First-principles data

Calculations on NiMgSb [#62] with r2SCAN yield a volume per atom of 18.3 Å³ per atom.
With r2SCAN, we obtain for ZrTbSb [#139] a volume per atom of 25.4 Å³ per atom.
Calculations on Te4S [P3221] with r2SCAN yield a volume per atom of 34.2 Å³ per atom.
With r2SCAN, we obtain for AlRe₂Si [#4] a volume per atom of 14.0 Å³ per atom.
With r2SCAN, we obtain for NaSb₃F₁₀ [#173] a volume per atom of 16.0 Å³ per atom. In the lab, it shows a volume of 16.14 Å³/atom (diffraction).
With r2SCAN, we obtain for In₄Pt₄Na [#166] a volume per atom of 19.0 Å³ per atom.
With r2SCAN, we obtain for Os₂MgLiSi₂ [#99] a volume per atom of 16.5 Å³ per atom.
Calculations on AlNaBr₄ [#88] with r2SCAN+rVV10 yield a volume per atom of 29.3 Å³ per atom.